Crystal, Symmetry, Functional, Remark, Result, experimental value
NPt6Zn2, P4/mmm, SG4, -, calculated band gap 0.00 eV, -
Ge5SSe2Te2, R3m, r²SCAN, -, lowest zone-center optical phonon frequency (negative if imaginary) 34.93 cm-1, -
SSe3Si2, Cm, LDA, -, atomic volume 25.5 A^3/atom, -
Ti3TaC2, R-3m, r²SCAN, -, "near-Fermi-level density of states (DOS, window half-width ≈ 0.4 eV) 0.655 states/eV per atom", -
YZrAg4, Cmmm, PET-OMat-S (machine-learned potential), -, lowest zone-center optical phonon frequency (negative if imaginary) 29.64 cm-1, -
F3W, C2/m, r2SCAN+rVV10, -, atomic volume 11.6 A^3/atom, -
Al4AsSb3, Amm2, r²SCAN, without LO-TO splitting, highest optical phonon frequency at Γ 356 cm-1, -
LiNa3O6Sn2, P1, MS0, doubtful, hole effective mass (harmonic mean over directions) 2.752 m_0, -
AlHg3Zn2, Cmmm, PBEsol, -, lowest zone-center optical phonon frequency (negative if imaginary) 19.59 cm-1, -
AsEu2P3Rh4, Amm2, PBEsol+SOC, -, highest spin magnetic moment among all atomic sites 6.376 μ_B; maximum absolute local orbital moment 0.421 μ_B, -
N3Nb2Zr, R32, MACE-MPA-0 (machine-learned potential), -, atomic volume 11.2 A^3/atom, -
Sn2SiC, P3m1, LDA, doubtful, average vF 3.528 10⁵ m/s, -
NbVN2, Imm2, PBEsol, without LO-TO splitting, highest optical phonon frequency at Γ 662 cm-1, -
Br2Cu2HgI2, P1, HSE06, -, atomic volume 31.8 A^3/atom, -
MgO3Zn2, P3m1, LMBJ, -, calculated band gap 3.22 eV, "MgO3Zn2 (alloy, P63mc): band gap = 3.99 eV (film, optical transmission)"
Al3NbNi2, P4/mmm, GAM, -, bulk modulus B 156 GPa, -